Computed values

- ordered TiCoCuGa0.5Al0.5 (#115): PBEsol DOS within ~0.2 eV of E_F 0.900 states/eV per atom
- cubic lanthanum iron oxide (#221): PBEsol DOS within ~0.2 eV of E_F 0.481 states/eV per atom, DOS spin polarization near E_F -62.69 %, largest atomic spin magnetic moment 2.247 μB [measured: LaFeO3 (Pnma): ordered moment 3.77 μB (powder, for Fe, time-of-flight neutron diffraction)]
- intermetallic Zr2IrRu3 (#166): SCAN (remark: doubtful: the average over energy may be far from the value at the Fermi level itself, and can even change the other way) DOS within ~0.2 eV of E_F 1.056 states/eV per atom
- intermetallic IrPt5 (#12), at 12 GPa: OFR2 DOS within ~0.2 eV of E_F 1.499 states/eV per atom
- intermetallic PdGa (#221): rSCAN DOS within ~0.2 eV of E_F 0.321 states/eV per atom, mean carrier speed at the Fermi energy 9.261 10⁵ m/s
- Ti2CrCoPt2Al2 (#47), +1.5% uniaxial strain along [100], other dimensions held: r2SCAN (remark: doubtful) DOS within ~0.2 eV of E_F 0.332 states/eV per atom, DOS spin polarization near E_F 93.74 %, largest atomic spin magnetic moment 1.529 μB
- intermetallic LuInSn2 (#129): HISS+SOC DOS within ~0.2 eV of E_F 0.348 states/eV per atom
- intermetallic Ta3Ru3Pd2 (#47): MS-PBEl DOS within ~0.2 eV of E_F 0.708 states/eV per atom
- intermetallic V6CrRu (#65), at 5 GPa: HSE06 DOS within ~0.2 eV of E_F 0.662 states/eV per atom
- CoNiV2As4 (P-3m1): r2SCAN DOS within ~0.2 eV of E_F 0.605 states/eV per atom
- lanthanum titanium platinum germanide LaTiPt2Ge2 (#164), on the lattice of LaTiNi2Ge2: BEEF-vdW DOS within ~0.2 eV of E_F 0.617 states/eV per atom
- ordered CeSeBr0.5Cl0.5 (#115), -2% uniaxial strain along [001]: PBEsol DOS within ~0.2 eV of E_F 2.906 states/eV per atom, DOS spin polarization near E_F 97.64 %, largest atomic spin magnetic moment 0.929 μB, strain energy E_s 3.973 meV/atom, uniaxial stress (tension positive) -2.440 GPa
- intermetallic Hf2V3Rh (#166), +0.5% biaxial strain in the (0001) plane: vdW-DF2 DOS within ~0.2 eV of E_F 0.755 states/eV per atom
- La5SeP4 (#166): r2SCAN DOS within ~0.2 eV of E_F 0.241 states/eV per atom
- intermetallic Co2Pd3Fe (#25), -0.5% uniaxial strain along [001]: PBEsol DOS within ~0.2 eV of E_F 0.998 states/eV per atom, DOS spin polarization near E_F -73.10 %, largest atomic spin magnetic moment 3.029 μB
- intermetallic Co3Pd (#187), on the lattice of Co3Ni: r2SCAN DOS within ~0.2 eV of E_F 0.729 states/eV per atom, mean carrier speed at the Fermi energy 3.803 10⁵ m/s, DOS spin polarization near E_F -64.05 %, largest atomic spin magnetic moment 1.887 μB